Crystal  Space group  Case  Theory  V/N [Å^3/atom]  observed
zinc-blende HgSe  F-43m  -  DFT (PBE)  31  volume = 28.07 Å³/atom (diffraction)
zinc-blende InP  F-43m  -0.75% uniaxial strain along [001]  PBE+D3  26  unstrained InP (F-43m): volume = 25.41 Å³/atom (diffraction)
beryllium telluride (BeTe)  F-43m, #216  -  DFT (PBEsol)  22  -
delafossite copper aluminum oxide  R-3m, #166  -0.5% biaxial strain in the (0001) plane  PET-OMAD-S (machine-learned potential)  10  unstrained CuAlO2 (R-3m): volume = 10.04 Å³/atom (diffraction)
LiYS₂  R-3m, #166  -  DFT-LDA  19  -
3R-CaSi2  R-3m  -  DFT (PBE)  23  CaSi2 (P-3m1): volume = 22.25 Å³/atom (diffraction)
ceria (CeO₂)  Fm-3m, #225  +1% biaxial strain in the (001) plane  DFT (PBEsol)  13  unstrained CeO2 (Fm-3m): volume = 13.20 Å³/atom (diffraction)
HfNiGe  F-43m, #216  -  DFT (PBEsol)  16  -
rock salt zirconium nitride  Fm-3m, #225  +2.4% biaxial strain in the (001) plane  PET-OMAD-S (machine-learned potential)  12  unstrained ZrN (Fm-3m): volume = 11.99 Å³/atom (diffraction)
antifluorite sodium selenide  Fm-3m, #225  at 2 GPa  DFT-LDA  23  Na2Se (Fm-3m) at ambient pressure: volume = 26.31 Å³/atom (diffraction)
B2 ScMg  Pm-3m, #221  -  DFT (PBEsol)  23  -
ferroselite (iron diselenide)  -  -1% uniaxial strain along [001]  DFT (PBEsol)  16  unstrained FeSe2 (Pnnm): volume = 16.52 Å³/atom (198 K, diffraction)
antifluorite rubidium sulfide  -  at 6 GPa  PET-MAD-S 1.6+D3(BJ) (machine-learned potential)  31  Rb2S (Fm-3m) at ambient pressure: volume = 37.31 Å³/atom (diffraction)
NiAs-type SnCu  -  -2% uniaxial strain along [0001]  DFT-LDA  18  unstrained SnCu (P63/mmc): volume = 19.33 Å³/atom (diffraction)
layered LiRhO2  R-3m  -1% biaxial strain in the (0001) plane  PET-OMAD-S (machine-learned potential)  9  -
Al₂ScInN₄  R-3m, #166  -  DFT (PBEsol)  10  -